First-principles data

r²SCAN predicts that the (111) surface of Sc11Os4 in Fm-3m has a surface energy of 1.48 J/m^2.

HSE06 gives the copper zinc aluminum sulfide CuZn2AlS4 in No. 121 (temperature: 300) a HSE06 lattice thermal conductivity κ_lat in the c direction at 300 K from the phonon Boltzmann equation of 11.52 W m⁻¹ K⁻¹.

r²SCAN gives Zn2Ga2O5 in Cmcm an atomic volume of 11.6 Å³ per atom.

r2SCAN+U predicts that the zinc nickel oxide ZnNi2O4 in No. 88 has a calculated Eg (direct) of 0.60 eV.

In experiments on ThW2O8 (phase not stated), the formation enthalpy is -710.8 kcal/mol, or -2.802 eV/atom. r²SCAN gives thorium(IV) tungstate (ThW2O8) in No. 15 a ΔHf of -2.81 eV per atom.

AMSET without the carriers' screening of phonons (r2SCAN's bands fitted to HSE06's, with spin-orbit coupling) predicts that TlTeI3 in No. 14 (temperature: 900, bands: hse06, carriers: holes, doping: 19) has a S (AMSET, p = 10¹⁹ cm⁻³, T = 900 K) of 497 μV K⁻¹, an AMSET-calculated p-type power factor maximized over carrier concentration at 900 K of 1.4 μW/(cm K²), a maximum p-type power factor along the best axis at 900 K from AMSET of 3.7 μW/(cm K²), a best-to-worst-axis S²σ ratio at 900 K from AMSET, at the hole concentration that maximises the best-axis S²σ of 37.8 and a figure of merit zT at 900 K and optimal hole doping, using an assumed value of κl of 0.12.

r²SCAN predicts that La5AsS4 in No. 139 has a spin polarization of the current (negative for minority spin) of 0.00 %, a min. plasma freq. over all directions of 4.39 eV, a free-carrier plasma frequency along the direction where it is highest of 4.74 eV, a ρ0λ of 16.5 10⁻¹⁶ Ω m², a ρ × λ (best axis) of 15.1 10⁻¹⁶ Ω m² and a product of bulk resistivity and mean free path along the least favourable axis of 20.2 10⁻¹⁶ Ω m².

As measured, DyAsO4 (I41/amd) has a volume of 13.10 Å³/atom (diffraction). HSE06 gives zircon-type dysprosium orthoarsenate an atomic volume of 13.1 Å³ per atom.